- celestine (SrSO4) (Pnma): HSE06 calculated bandgap energy 8.03 eV
- Sr2PdAg (Fm-3m), (110) surface, 5.3 Å film: HSE06 calculated bandgap energy 0.00 eV
- Ga2SeS (P2/m, monoclinic): HSE06+D3(BJ) calculated bandgap energy 2.06 eV
- Rh2Pt (I4/mmm, tetragonal), (001) facet, film thickness 11.5 Å: PBEsol calculated bandgap energy 0.00 eV
- Ta2Nb4CN5 (C2/m, monoclinic), (100) facet, film thickness 5.6 Å: HSE06 calculated bandgap energy 0.00 eV
- HfCo2BSi (I4mm): PBEsol+DMFT calculated bandgap energy 0.00 eV
- Pd5Zn4Al (P4/mmm, tetragonal), (101) facet, film thickness 9.0 Å: SG4 calculated bandgap energy 0.00 eV
- La2AuP2O (C2/m, monoclinic), (110) facet, film thickness 4.0 Å: HSE06 calculated bandgap energy 2.03 eV
- Sr2SnI6 (C2/m, monoclinic): optB86b-vdW calculated bandgap energy 2.37 eV
- HfSi6C7 (Imm2, orthorhombic): HSE06 calculated bandgap energy 1.63 eV
- cubic BAs: optB88-vdW calculated bandgap energy 1.34 eV [experimental value: band gap = 1.81 eV (cubic)]
- La3PSe2 (Immm), (001) surface, 6.4 Å film: HSE06 calculated bandgap energy 0.00 eV
- U2SO3Cl4 (R3m, rhombohedral): MS2 calculated bandgap energy 1.38 eV
- MnFeAs (P-62m, hexagonal), (10-10) facet, film thickness 16.1 Å: HISS calculated bandgap energy 0.00 eV
- Al2AsSb (Fdd2, orthorhombic): DSH calculated bandgap energy 1.91 eV
- CaLaCo4As4 (P4/mmm, tetragonal): LDA calculated bandgap energy 0.00 eV
- TiS3 (Cmcm), sheet, 1 layer: PBEsol+DMFT calculated bandgap energy 0.40 eV [experimental value: bulk TiS3 (P21/m): band gap = 1.07 eV (optical absorption)]
- Sc5Sb4Se (Immm, orthorhombic): r2SCAN+SOC calculated bandgap energy 0.00 eV
- CrAu8Ag2 (P-1, triclinic), (100) facet, film thickness 9.8 Å: HSE06 (remark: not the ground state) calculated bandgap energy 0.00 eV
- RuPt5 (P4/mmm, tetragonal), (101) facet, film thickness 8.0 Å: HSE12 calculated bandgap energy 0.00 eV
- Mg2Rh6C (Fm-3m), (111) surface, 9.0 Å film: r²SCAN calculated bandgap energy 0.00 eV
- Y2Pt2Bi (P4/mbm, tetragonal), (100) facet, film thickness 3.9 Å: HSE06 calculated bandgap energy 0.00 eV
- Y3Pd2Ga (P4/mmm, tetragonal): HSE06 calculated bandgap energy 0.00 eV
- BiSb3S8 (Cm, monoclinic): HSE06+D3 calculated bandgap energy 1.73 eV
- CoPt (I4_1/amd, tetragonal), (101) facet, film thickness 10.0 Å: PBEsol calculated bandgap energy 0.00 eV [experimental value: bulk CoPt (phase not stated): band gap = 0 eV (metallic, no gap)]
- Nb3WMo2 (Cmmm), (100) surface, 4.5 Å film: HSEsol calculated bandgap energy 0.00 eV
- TaRu2In (Fm-3m, cubic): WC calculated bandgap energy 0.00 eV
- Nb2Ru (P-3m1, trigonal), (10-10) facet, film thickness 7.8 Å: AM05 calculated bandgap energy 0.00 eV
- PtCu3Zn (C2/m, monoclinic): rMS-RPBEl calculated bandgap energy 0.00 eV
- Pd3Sn4 (P-1, triclinic): optB88-vdW calculated bandgap energy 0.00 eV
- SnGeO2 (Pc, monoclinic): HSE06 calculated bandgap energy 2.46 eV
- LiScPdGe (F-43m), (110) surface, 8.8 Å film: PBEsol calculated bandgap energy 0.00 eV